Calculated properties

B2 HfRu / PBEsol / volume 16 Å³ per atom [lab value: volume 16.90 Å³/atom (diffraction)]
KNaAgI<sub>3</sub> (Pmm2) / PBEsol / density 4.009 g/cm³ / mean distance to the nearest neighbour 3.025 Å / lattice constant a 4.456 Å / lattice constant b 4.464 Å / lattice constant c 11.46 Å / mean distance from the Na site to its 4 nearest neighbours 3.038 Å
MoSSe, sheet, +2.4% biaxial strain in its plane / PBEsol / lowest optical phonon at the zone centre (negative if imaginary) 116.7 cm⁻¹
Mg<sub>2</sub>LiIr<sub>3</sub>In<sub>2</sub> (P-4m2) / optB88-vdW / density of states at the Fermi level 0.264 states/eV per atom
Ti2Fe12P7 (P-6) / PBE / net magnetic moment 0.1 μB per atom
SiSn (P3m1), +3% biaxial strain in the (0001) plane / GFN1-xTB (tight binding) / energy relative to the unstrained cell 10.44 meV/atom / mean in-plane stress, positive in tension 2.136 GPa
Mn<sub>6</sub>GaSn (P-6m2), no spin / LDA / density of states within about 0.2 eV of the Fermi level 2.208 states/eV per atom
Sn<sub>2</sub>SbVO<sub>6</sub> (Pmm2), on the lattice of Sn2SbNbO6 / PBEsol / computed band gap 0.0 eV
AgAs2 (Pa-3) / PBEsol (remark: doubtful: it includes the strain energy of another functional's geometry) / formation energy 0.2 eV per atom
Zn2SSe (P3m1), P3m1 order with 38% unlike pairs / PBE+D4 (remark: doubtful: it includes the strain energy of another functional's geometry) / energy relative to the P63mc order 0.136 meV/atom
Hf<sub>3</sub>ZrO<sub>8</sub> (Amm2), +1.6% biaxial strain in the (001) plane, other dimensions held / MACE-MPA-0+D3(BJ) (machine-learned potential) / energy relative to the unstrained cell 10.48 meV/atom / mean in-plane stress, positive in tension 9.027 GPa
rhombohedral diantimony tritelluride / LDA / volume 31 Å³ per atom [lab value: volume 31.24 Å³/atom (diffraction)]
Cs<sub>6</sub>ZnSnS<sub>6</sub> (Cm), +2.4% biaxial strain in the (100) plane / PET-MAD-S 1.6 (machine-learned potential) / volume 38 Å³ per atom
Li<sub>2</sub>HfWO<sub>6</sub> (R3), +3% shear strain between [0001] and [1-100] / PBE / computed band gap 3.1 eV
BaFCl (F-43m), on the lattice of SrFCl / LDA / mean distance to the nearest neighbour 2.748 Å / mean distance from the Ba site to its 8 nearest neighbours 2.748 Å
β-NaFeO2-type magnesium silicon nitride, +1% uniaxial strain along [100] / PBE / computed smallest direct gap 4.354 eV [lab value: MgSiN2 (Pna21): smallest direct gap 6.35 eV (film, optical transmittance)]